Simulation summary

| formula | space group | theory | result | experimental value |
|---|---|---|---|---|
| Sc3AsS3 | Pc | r²SCAN | G-modulus 46 GPa; Young's modulus of elasticity 113 GPa | - |
| RbLiCrO4 | P63 | GGA-PBE | V/N 17.3 Å³/atom | volume 16.89 Å³/atom (diffraction) |
| BiLiP2O7 | C2 | r²SCAN | electronic dielectric permittivity ε_el (r2SCAN meta-GGA) 3.33 | - |
| LuPO4 (lutetium phosphate) | Cmcm | GGA-PBE | V/N 13.4 Å³/atom | LuPO4 (I41/amd): volume 11.40 Å³/atom (diffraction) |